compound; space group; system; method; remark; result; experiment
TiGeO₄; Pmn2₁, No. 31; -; GGA-PBEsol; -; volume per atom 9.9 A^3/atom; -
GeTe; P6₃/mmc, No. 194; -; r²SCAN; doubtful: it includes the strain energy of another functional's geometry; formation energy 0.06 eV atom⁻¹; GeTe (R3m): formation enthalpy -7.8 kcal/mol (298 K)
B2 TiNi; Pm3̄m, No. 221; -; EAM (force field); -; volume per atom 14.1 A^3/atom; TiNi (P21/m): volume 13.69 Å³/atom (diffraction)
ordered Cd₀.₅Hg₀.₅Te; P3m1, No. 156; -3% uniaxial strain along [11-20]; PBEsol+D3; without LO-TO splitting; top zone-centre optical mode 167 cm⁻¹; -
YNa₃F₆; Fm3̄m, No. 225; -; r²SCAN; -; volume per atom 15.9 A^3/atom; -
AlIn₂Sc₂N₅; Imm2, No. 44; -; DFT-LDA; -; volume per atom 11.0 A^3/atom; -
IrTiO₄; Cmmm, No. 65; -; MACE-MPA-0 (machine-learned potential); -; volume per atom 11.1 A^3/atom; -
LiHTaNbO₆; R3, No. 146; -; revTPSS; doubtful: it includes the strain energy of another functional's geometry; formation energy -2.08 eV atom⁻¹; -
LiNa₅Se₆; Amm2, No. 38; -; PET-OMat-S (machine-learned potential); doubtful; volume per atom 25.5 A^3/atom; -
Al₂YKSb₂; Pmm2, No. 25; at 3 GPa; GGA-PBE; -; volume per atom 26.8 A^3/atom; -
Zr₂LaRbO₆; Amm2, No. 38; +0.8% biaxial strain in the (001) plane; GGA-PBE; -; "total energy per atom referenced to zero strain 1.561 meV per atom; mean in-plane stress σ∥ (positive = tensile) 2.320 GPa"; -
cubic NiO; -; -; HSEsol; not the ground state; magnetization M 1.00 Bohr magnetons per atom; -
SiO2; Ima2; +2% biaxial strain in the (001) plane; GGA-PBEsol; -; "total energy per atom referenced to zero strain 4.486 meV per atom; mean in-plane stress σ∥ (positive = tensile) 2.384 GPa"; -
PbBPF₁₀; P6̄2m, No. 189; -; PW91; doubtful: it includes the strain energy of another functional's geometry; formation energy -2.66 eV atom⁻¹; -
AlInAsSb; Pmm2, No. 25; -; PET-OMat-S (machine-learned potential); -; volume per atom 29.7 A^3/atom; -
CuSrBaO₃; Imm2, No. 44; -; GGA-PBE; -; DOS within ~0.2 eV of EF 0.119 states/eV per atom; -
CrSi2; P6422; -; GGA-PBEsol; -; volume per atom 11.6 A^3/atom; volume 12.02 Å³/atom (diffraction)
ordered BeTe₀.₅S₀.₅; P4̄m2, No. 115; -; TASK; -; CBM effective mass 0.30 m0; -
ordered W₀.₂₅Mo₀.₇₅O₃; -; nanosheet, +2% uniaxial strain in its plane, at right angles to a shortest lattice vector; r²SCAN; doubtful; ionization potential 8.32 eV; -
CaSrNb2O6; Pmm2; -; MACE-MPA-0 (machine-learned potential); -; "polycrystalline shear modulus in the Voigt-Reuss-Hill approximation 60.22 GPa; isotropic Young's modulus in the Voigt–Reuss–Hill (VRH) scheme 160.4 GPa; isotropic Poisson ratio (VRH) 0.332; longitudinal wave velocity of the polycrystalline aggregate 6.881 km s⁻¹; speed of sound (shear waves, polycrystal) 3.453 km s⁻¹; Debye temperature from elastic wave velocities 484.7 K"; -
InBN₂; R3, No. 146; at 10 GPa; r2SCAN+rVV10; -; calculated Eg 0.27 eV; -
ReWSe₄; -; nanosheet; r²SCAN; -; "mean nearest-neighbour distance 2.522 Å; thickness between the outermost atoms 3.699 Å; length of lattice vector a 3.303 Å; b-axis length 5.882 Å; mean bond length between the Re site and its 8 nearest neighbours 2.609 Å"; -
CuNi; P6̄m2, No. 187; -; MEAM (force field); -; ΔE relative to the CuPt-type structure 14.59 meV per atom; -
D022 TaAl3; I4/mmm; at 4 GPa; vdW-DF-C09; -; volume per atom 15.3 A^3/atom; TaAl3 (I4/mmm) at ambient pressure: volume 15.75 Å³/atom (293 K, diffraction)